Compound  Space group  Case  Theory  Remark  Result  measured
YIn2GaN4  Pmm2  -  PBE  doubtful  density of states within about 0.2 eV of the Fermi energy 0.059 states/eV per atom  -
antimony sulfide (Sb2S3)  R-3m  +1% equibiaxial strain in (0001), other strain components zero  PBE+D3(BJ)  -  energy relative to the unstrained structure 1.846 meV/atom; direction-averaged in-plane stress σ_ip (positive for tension) 1.251 GPa  -
Ag2AuAl  P3m1  2.5 GPa  BLYP  -  cell volume per atom 18.4 Å³ per atom  -
GaSbBN3  P3m1  -  PET-OMAD-S (machine-learned potential)  without LO-TO splitting  ω_max(Γ) 962 cm^-1  -
MgCoO2  P3m1  -  PBEsol  not the ground state  largest single-site spin moment (m_max) 2.505 μB  -
GaAlN2  P3m1  uniaxial strain ∥ [11-20]: +2%, transverse dimensions constant  WC  -  calculated E_g^dir 2.687 eV  -
zinc-blende magnesium sulphide  -  -  r2SCAN  without LO-TO splitting  ω_max(Γ) 337 cm^-1  MgS (Fm-3m): highest zone-centre phonon 240 cm⁻¹ (infrared spectroscopy)
CsRbAu2  Fm-3m  -  PET-OMAD-S (machine-learned potential)  -  isotropic aggregate V_P 1.908 km/s; transverse sound velocity v_t of the polycrystalline aggregate 1.055 km/s; θ_D from elastic constants 107.5 K  -
Ba2ZrSnO6  P4/mmm  -  AM05  -  electron band mass 0.31 mₑ  -
TiMoCSi  R3m  under +1.2% shear between [11-20] and [1-100]  PBEsol  -  calculated bandgap 0.00 eV  -
TiPt3Se8  C2/m  under biaxial strain of +2.4% in the (100) plane  r²SCAN+D3(BJ)  -  cell volume per atom 21.7 Å³ per atom  -
Ga2TeSe  R3m  -  r²SCAN+D3(BJ)  -  cell volume per atom 27.4 Å³ per atom  -
Ba4CoPd4Si5  Cmcm  -  PBE  -  cell volume per atom 23.4 Å³ per atom  -
TaNbCo4  F-43m  antiferromagnetic order between adjacent (001) planes  LDA  doubtful: it includes the strain energy of another functional's geometry  E − E(FM start) 0.57 meV per Co atom  -
TiHfGe2  Cmmm  5 GPa  PBE  doubtful  ⟨v_F⟩ 3.904 10⁵ m/s  -
Li2NiMn3O8  R-3m  -  PBE  not the ground state  formation energy from the elements -1.72 eV per atom  -
InAuS  Cmme  -  BLYP  doubtful: it includes the strain energy of another functional's geometry  formation energy from the elements -0.23 eV per atom  -
zirconium(IV) chloride (ZrCl4)  P2/c  under +2.4% shear between [001] and [010]  optB88-vdW  -  calculated bandgap 3.54 eV  -
NaAuRe2O8  I-4  at 4.5 GPa  PBEsol  -  electron band mass 0.73 mₑ  -
Zn2Ge3Sn3O8  P4mm  -  LDA  doubtful: it includes the strain energy of another functional's geometry  formation energy from the elements -1.32 eV per atom  -
Y2In2AlGaN6  Pm  -  PBE  -  density 6.608 g/cm^3; mean nearest-neighbour distance 2.230 Å; lattice constant a 5.723 Å; lattice parameter b 3.295 Å; unit cell dimension c 7.838 Å; β (conventional cell) 90.33 deg  -
Ta2O5  Cmmm  +4.5% shear strain between [010] and [100]  PET-OMat-S+D3(BJ) (machine-learned potential)  -  energy relative to the unstrained structure 1.148 meV/atom; σ_shear 0.595 GPa  -
HfNb2MoN4  Cm  -  PET-MAD-S 1.6 (machine-learned potential)  -  cell volume per atom 10.7 Å³ per atom  -
ZrSnS4  I-4  -  MACE-MPA-0 (machine-learned potential)  doubtful: it relaxed to a cell whose proportions differ from the given one's by over 8%; without LO-TO splitting  ω_max(Γ) 357 cm^-1  -